LuAgTe2 [#164] | HSE | calculated minimum direct energy gap: 2.00 eV
CsCl-type PdCa | r²SCAN | V/N: 21.5 A^3/atom
LiBS2O8 [#5] | GGA-PBE | magnetic moment per atom: 0.00 μB per atom
KAgBr3 [Pnma] | HSEsol | V/N: 29.9 A^3/atom
MgAu2Ga [P63/mmc] | r²SCAN | theoretical density: 11.20 g cm⁻³ | energy above the lowest-energy combination of other phases: -24 meV atom⁻¹ | cohesive energy Ec: 3.29 eV per atom | DOS(EF): 0.21 per eV per atom
CrCl3 (chromium(III) chloride) [#167] | r²SCAN | magnetic moment per atom: 0.75 μB per atom [experiment: CrCl3 (rhombohedral low-temperature phase, R-3): saturation moment per atom = 0.75 μB (in a saturating field, 2 K, magnetization)]
β-thallium(I) orthovanadate | GGA-PBE | magnetic moment per atom: 0.00 μB per atom
Cu3PS4 [Pmn21] | HSE | E_f: -0.40 eV per atom
Zr3C2N [Immm] | r²SCAN | calculated band gap: 0.00 eV
FeCuLiF6 [#5] | r2SCAN+U | magnetic moment per atom: 0.44 μB per atom
Zn14Ag3Ca2 [#166] | r²SCAN | V/N: 16.6 A^3/atom
MnNaRb2O4 [#11] | GGA-PBE | V/N: 18.3 A^3/atom [experiment: volume = 17.55 Å³/atom (293 K, diffraction)]
Mg(BF4)2 (magnesium tetrafluoroborate) [#164] | the RPA on parting layers (on PBE's orbitals, with vdW-DF-cx's spacing and relaxation) | RPA interlayer binding energy: 13.7 meV/Å²
Bi2RbF7 [#35] | HSE | V/N: 18.8 A^3/atom
AuBa3 [#193] | GGA-PBEsol | V/N: 48.8 A^3/atom
Ag3F4 [#14] | r²SCAN | E_f: -1.23 eV per atom
Pt3Cd2Tl2S6 [#166] | HSE | calculated band gap: 1.16 eV
V2Ta6O11 [#164] | GGA-PBE | E_f: -2.22 eV per atom
La2NaPS2 [#164], compare: mixture | LDA | LDA equilibrium volume: 24.66 A^3/atom | E_f (LDA): -1.769 eV per atom
CrMn2O6 [#136] | GGA-PBE | magnetic moment per atom: 0.22 μB per atom
CsCdBr3 (cesium cadmium bromide) [#221] | GGA-PBE | V/N: 35.4 A^3/atom [experiment: volume = 30.28 Å³/atom (diffraction)]
TaAu3Se4 [#215] | r2SCAN+rVV10 | B0: 35 GPa
CsTl2F3 [P-3m1] | G0W0 from r2SCAN (with r2SCAN's spin-orbit coupling added) | calculated G0W0+SOC direct band gap: 5.11 eV | lowest direct bandgap relative to the fundamental bandgap (one-shot GW with spin-orbit interaction): 0.03 eV
Na7Li5O6 [C2] | r²SCAN | magnetic moment per atom: 0.00 μB per atom
NbI4Br [#79] | HSE | calculated band gap: 1.60 eV
KHBOF3 [#4] | r2SCAN+rVV10 | E_f: -2.69 eV per atom
VBN2 [#12] | r²SCAN | theoretical density: 3.75 g cm⁻³ | energy above the lowest-energy combination of other phases: 481 meV atom⁻¹ | cohesive energy Ec: 6.00 eV per atom
Ge2O4HCl [#1] | r2SCAN+D4 | magnetic moment per atom: 0.00 μB per atom
MnAgTlTe2 [#119] | r2SCAN+rVV10 | V/N: 28.2 A^3/atom
MgCdC2O6 [#163] | r²SCAN | V/N: 10.4 A^3/atom [experiment: MgCdC2O6 (R-3): volume = 10.30 Å³/atom (diffraction)]
SiBO3F [#146] | DD-r2SCANH | lowest direct band-to-band transition energy minus band gap in DD-r2SCANH: 0.07 eV
YScAs [P4/nmm] | GGA-PBE | V/N: 22.4 A^3/atom